{"formula": "Mn2VO3(PO4)", "sg": "Cm", "xc": "r2SCAN+U", "maximum local moment m_max [Bohr magnetons]": 4.13, "magnetisation μ0M [T]": 0.88, "energy advantage of parallel spin alignment over the best alternative arrangement [meV per magnetic atom]": 2}
{"formula": "Co-åkermanite (Ca2CoSi2O7)", "xc": "r2SCAN+U", "maximum local moment m_max [Bohr magnetons]": 2.50, "magnetisation μ0M [T]": 0.00, "energy advantage of parallel spin alignment over the best alternative arrangement [meV per magnetic atom]": -3, "observed": "ordered moment 3.1 μB (melilite (averaged tetragonal structure), single crystal, for Co, 2 K, single-crystal neutron diffraction)"}
{"formula": "cobalt blue (CoAl2O4)", "xc": "r2SCAN+U", "maximum local moment m_max [Bohr magnetons]": 2.50, "magnetisation μ0M [T]": 0.00, "energy advantage of parallel spin alignment over the best alternative arrangement [meV per magnetic atom]": -11, "observed": "ordered moment 2.4 μB (spinel, powder, for Co, 1.6 K, zero-field 59Co NMR with measured hyperfine coupling)"}
{"formula": "manganese ruthenium phosphide MnRuP", "sg": "P-62m, No. 189", "xc": "r2SCAN", "maximum local moment m_max [Bohr magnetons]": 3.75, "spin polarization ratio at the Fermi energy (absolute value) [%]": 62, "energy advantage of parallel spin alignment over the best alternative arrangement [meV per magnetic atom]": 10}
{"formula": "V6NiGa intermetallic", "sg": "Pm-3, No. 200", "xc": "r2SCAN", "maximum local moment m_max [Bohr magnetons]": 0.32, "magnetisation μ0M [T]": 0.32, "spin polarization ratio at the Fermi energy (absolute value) [%]": 40, "energy advantage of parallel spin alignment over the best alternative arrangement [meV per magnetic atom]": 13}
{"formula": "Fe5Zn3 intermetallic", "sg": "Cmmm, No. 65", "xc": "r2SCAN", "maximum local moment m_max [Bohr magnetons]": 2.85, "magnetisation μ0M [T]": 1.56, "spin polarization ratio at the Fermi energy (absolute value) [%]": 36, "energy advantage of parallel spin alignment over the best alternative arrangement [meV per magnetic atom]": 5}
{"formula": "radium vanadium oxide RaV4O8", "sg": "C2/m, No. 12", "xc": "r2SCAN+U", "remark": "the magnetic order is undecided", "maximum local moment m_max [Bohr magnetons]": 1.43, "magnetisation μ0M [T]": 0.36, "energy advantage of parallel spin alignment over the best alternative arrangement [meV per magnetic atom]": 0.0}
{"formula": "ScZrFe4 intermetallic", "sg": "F-43m, No. 216", "xc": "r2SCAN", "maximum local moment m_max [Bohr magnetons]": 2.51, "magnetisation μ0M [T]": 0.92, "spin polarization ratio at the Fermi energy (absolute value) [%]": 19, "energy advantage of parallel spin alignment over the best alternative arrangement [meV per magnetic atom]": 177}
{"formula": "CsCrF4", "sg": "P-62m", "xc": "r2SCAN+U", "maximum local moment m_max [Bohr magnetons]": 2.35, "magnetisation μ0M [T]": 0.00, "energy advantage of parallel spin alignment over the best alternative arrangement [meV per magnetic atom]": -17}
{"formula": "PbSb2O6-type MnSb2O6", "xc": "r2SCAN+rVV10", "maximum local moment m_max [Bohr magnetons]": 4.30, "magnetisation μ0M [T]": 0.00, "energy advantage of parallel spin alignment over the best alternative arrangement [meV per magnetic atom]": -8, "observed": "saturation moment per atom 0.5444 μB (powder, in a saturating field, 2.4 K, pulsed-field magnetisation up to 25 T); MnSb2O6 (trigonal chiral P321): ordered moment 4.6 μB (for Mn, 2.6 K, neutron powder diffraction)"}
{"formula": "platinum tin rhenium sulfide Pt7Sn8ReS8", "sg": "P1, No. 1", "xc": "r2SCANh", "maximum local moment m_max [Bohr magnetons]": 1.47, "magnetisation μ0M [T]": 0.00}
{"formula": "zinc molybdenum oxide Zn35MoO36", "sg": "Cm, No. 8", "xc": "r2SCAN", "maximum local moment m_max [Bohr magnetons]": 1.52, "magnetisation μ0M [T]": 0.04}